Experiment gives Cs2ZnGe3Se8 (P212121) a band gap of 2.31 eV (orthorhombic).
Task: estimate the G0W0 and the Bethe-Salpeter equation, for the lowest exciton, which may be dark or indirect result for orthorhombic Cs₂ZnGe₃Se₈ (P2₁2₁2₁) (on the r2SCAN+rVV10 structure).
Answer: calculated Eg (optical) 2.58 eV

Q: What does LAK give for K2Hg(CN)4 (Fd-3m)?
A: The effective isotropic shear modulus μ is 2.34 GPa, the effective isotropic Young modulus Y is 6.78 GPa, the Poisson's ratio of a randomly oriented polycrystal is 0.449, the C11 is 26.0 GPa, the C12 is 20.2 GPa and the C13 is 20.2 GPa.

Experiment gives Ho (P63/mmc) a saturation moment per atom of 10.3 μB.
Task: estimate the PBE+D3 result for hcp holmium (P6₃/mmc) (remark: 4f moments left out).
Answer: magnetic moment per atom 0.00 μB per atom

Measurements on FePS3 (C2/m) find a highest zone-centre phonon of 580 cm⁻¹ (at room temperature, by Raman scattering, on a single crystal).
Task: estimate the PBEsol, harmonic, on the crystal relaxed again in that result for monoclinic FePS₃ (iron phosphorus trisulfide) (C2/m) (remark: without LO-TO splitting).
Answer: highest optical phonon frequency at Γ 555 cm⁻¹

Experiment gives Y3Sc2Al3O12 (Ia-3d) a band gap of 6.0 eV (garnet, 298 K).
Q: What does G₀W₀@r2SCAN, plus r2SCAN's shift by spin-orbit coupling give for YSAG (yttrium scandium aluminum garnet) (on the r2SCAN structure)?
A: The calculated smallest direct gap is 7.04 eV.

When Ni2ZrSn (Fm-3m) is measured, the volume is 15.45 Å³/atom (diffraction).
Q: What does HSE06+D3 give for Ni2ZrSn (Fm-3m)?
A: The V/N is 14.6 Å^3/atom.

Task: estimate the HSEsol result for CuAs2O4 (P42/mbc).
Answer: bulk modulus B 34 GPa

Task: estimate the SCAN result for CsCl-type ammonium chloride (P4̄3m).
Answer: C33 48.4 GPa, C44 14.3 GPa and C66 14.3 GPa